Calculated properties

With r²SCAN+rVV10, we obtain for Mn substituting for Ru in RuGeS (Pmn21) (25% Mn) a net spin moment of the cell of 2.94 μB and a largest spin moment on one atom of 3.114 μB.
With PBEsol, we obtain for the neutral germanium vacancy (site 1 of 2) in rhombohedral ordered Ge₀.₂Si₀.₈ (R3m) (30-atom cell) a mean outward shift of the defect site's first shell of neighbours of -0.388 Å and a largest shift of a host atom of 0.658 Å.
Calculations on a (11-20)-oriented trigonal ordered In₀.₅Ga₀.₅Sb surface (P3m1) (4.5 Å film) with PET-OMAD-S (machine-learned potential) yield a surface energy of 0.38 J/m².
With PET-OMat-S (machine-learned potential), we obtain for trigonal Ti₃CN₂ (P-3m1) a volume of 9.8 Å³ per atom.
Calculations on trigonal rhenium molybdenum oxide (Re₂MoO₉) (P-3m1) with PBEsol yield a volume of 13.4 Å³ per atom.
When LaGaO3 (R-3c) is measured, a = 5.543, c = 13.433 Å (diffraction). With PBEsol, we obtain for rhombohedral LaGaO₃ (R-3c) a lattice constant a of 5.526 Å and a lattice constant c of 13.27 Å.
Calculations on a neutral Ga vacancy in In5GaAs5Sb (P3m1) (48-atom cell) with HSE06+D3(BJ)-ATM (remark: doubtful) yield a net spin moment of the cell of 0.500 μB and a largest spin moment on one atom of 0.091 μB.
With r²SCAN, we obtain for monoclinic WGeSi (C2/m) a density of states within about 0.4 eV of the Fermi level of 0.156 states/eV per atom.